Calculated properties

ErCo2Ge2 in I4/mmm was studied in HSE12s, where its net magnetic moment μ equals 0.60 μB/atom. As measured, it has a saturation moment per atom of 1.6 μB (in a saturating field, in the basal plane, 1.85 K, SQUID magnetisation isotherm).

Within DFT (r2SCAN), Zn₄Sc₅La (1 1 0) in P4/mmm (7.0 Å film) is found to have a surface formation energy of 1.26 J/m2.

ZnPt₂Si₂ (1 1 0) in C2/m (8.2 Å film) was studied in N12 (remark: doubtful: it includes the strain energy of another functional's geometry), where its surface formation energy equals 1.47 J/m2.

Within HSE06+D3(BJ), Br incorporated on the Te sublattice (site 1 of 3) in In₄SSe₂Te₃ in Cm (1 in 9) is found to have a substitution energy of -1.17 eV.

A neutral Cl interstitial in MnNaK₂Cl₆ in I4/m (30-atom cell, from the pure elements) was studied in DFT (r2SCAN), where its defect formation energy equals 1.25 eV.

Within DFT-PBEsol, AgMgAuPt in P2/m is found to have a mean atomic volume of 16.3 Å^3/atom.

Within MVS, Te incorporated on the Si sublattice in pyrochlore In₂Si₂O₇ (1 in 8) is found to have a theoretical largest Eg near the Fermi energy of 1.766 eV and a theoretical gap between the highest occupied and lowest unoccupied levels of 1.766 eV.

Ge substituting for Al in BeLa3AlS7 in P63 (1 in 4) was studied in hybrid DFT (HSE06), where its lattice parameter a equals 10.16 angstrom, its c-axis length equals 6.030 angstrom, its average of the 6 shortest interatomic distances from the doping site equals 2.514 angstrom and its per-atom volume change ΔV/V0 equals 0.579 %.

Within DFT-PBEsol, Pb incorporated on the vanadium sublattice in paramontroseite VO₂ (1 in 8) is found to have a lattice parameter a of 10.22 angstrom, a lattice parameter b of 2.853 angstrom, a c-axis length of 4.968 angstrom, an average of the 6 shortest interatomic distances from the doping site of 2.444 angstrom and a per-atom volume change ΔV/V0 of 13.34 %.

Within DFT (r2SCAN), a neutral I vacancy in LiNi2IO6 in R3 (40-atom cell, from the pure elements) (remark: doubtful: it includes the strain energy of another functional's geometry) is found to have a defect formation energy of 6.18 eV.

Within MACE-MPA-0 (machine-learned potential), a neutral Al-on-Co antisite (site 1 of 3) in IrCo5Al2 in Amm2 (32-atom cell, from the pure elements) (remark: doubtful: the cells may differ in a second way, such as a distortion that only some of them made, so their differences needn't come from the stated change) is found to have a defect formation energy of -0.79 eV.

A neutral Te vacancy (site 2 of 6) in HfZrPtTe6 in P3m1 (36-atom cell, from the pure elements) was studied in r2SCAN+D3(BJ), where its defect formation energy equals 3.59 eV.